formula  space group  system  theory  remark  result  measured
hcp cobalt  P6₃/mmc, no. 194  gold at a substitutional site, 1 out of 36  PBEsol  -  D(E) averaged from about 0.4 eV below to about 0.4 eV above EF 0.945 states/eV per atom; spin polarization around the Fermi energy -53.64 %; cell spin magnetic moment 56.31 μ_B; highest spin moment of any atom 1.685 μ_B  -
KEuAu2Al2  Cm  (010) surface, 9.7 Å film  PBE  -  surface energy 0.6 J m-2  -
ordered Hf₀.₅Zr₀.₅S₂  C2/m, no. 12  freestanding sheet, layer count 2  LDA  -  ionization energy 6.6 eV  -
Al1 H1 Sn1 Sr1  P3m1, no. 156  (112̄0) face, d_slab = 6.7 Å  PBEsol  -  surface energy 0.9 J m-2  -
Ni3Sn2Sb2  C2/m  (001) surface, 5.1 Å film  PBEsol  -  WF 4.3 eV  -
Pd1 Pt1 Te2  C2/m, no. 12  (001) face, d_slab = 20.3 Å  PET-OMAD-S (machine-learned potential)  -  surface energy 0.9 J m-2  -
epsilon-InSe  P-6m2  -  optB88-vdW  doubtful: the gap is so narrow that the bands may be crossed or inverted  theoretical lowest direct band-gap energy E_dir 0.117 eV  band gap = 1.31 eV (4 K, near-band-edge photoluminescence peak)
1T-hafnium diselenide  P3̄m1, no. 164  freestanding sheet, layer count 4  PBE+D3(BJ)  -  cleavage energy Ecl 0.5 J m-2  -
Pd1 Si2 Ti1  Pmc2₁, no. 26  (010) face, d_slab = 9.5 Å  revPBE  doubtful: it includes the strain energy of another functional's geometry  surface energy 1.2 J m-2  -
TaSiC2  P3m1  As substituting for C (next to 3 Si and 1 Ta), 25% As  PBE  -  D(E) averaged from about 0.4 eV below to about 0.4 eV above EF 0.324 states/eV per atom  -
Fe1 P1 Sb1 Sc3 Y3  Pm, no. 6  -  LAK  -  theoretical energy gap 0.0 eV  -
ordered AlSb₀.₂P₀.₂As₀.₆  Cm, no. 8  -  PW91  doubtful: it includes the strain energy of another functional's geometry  Al₅P₂As₃–Al₅Sb₂As₃ mixing energy (Cm endmembers as reference) 10.14 meV/atom  -